Calculated properties

orthorhombic strontium cadmium oxide (SrCd2O3) in Immm by PBEsol -> cell volume per atom 15 Å^3/atom
V2AlC MAX phase by LDA -> cell volume per atom 11 Å^3/atom
tetragonal Rb2SeCl4I2 in I4/mmm by BLYP -> cell volume per atom 39 Å^3/atom
Mn3Fe5 in R32 by r2SCAN -> cell volume per atom 13 Å^3/atom
monoclinic cesium scandium aluminum telluride (Cs2ScAlTe4) in C2, +3% biaxial strain in the (001) plane by r2SCAN -> cell volume per atom 46 Å^3/atom
w-BN in P63mc, -4.5% uniaxial strain along [11-20] by PBEsol -> cell volume per atom 6 Å^3/atom [experiment: unstrained BN (F-43m): volume 5.91 Å³/atom (diffraction)]
orthorhombic Au2CdSiSe2Te2 in Fmm2 by PET-MAD-S 1.6+D3(BJ) (machine-learned potential) -> cell volume per atom 27 Å^3/atom
monoclinic scandium aluminum nitride (Sc5AlN6) in P2/m by r2SCAN -> cell volume per atom 11 Å^3/atom
2H-Au, started as hcp by AM05 -> cell volume per atom 17 Å^3/atom [experiment: volume 17.77 Å³/atom (diffraction)]
AlB3SbAs3 in Cm by PBEsol -> cell volume per atom 17 Å^3/atom
cubic Sr4Ag intermetallic in Pm-3m by MS2 -> cell volume per atom 49 Å^3/atom
monoclinic barium platinum arsenide (BaPtAs2) in P2/m by MACE-MPA-0 (machine-learned potential) -> cell volume per atom 26 Å^3/atom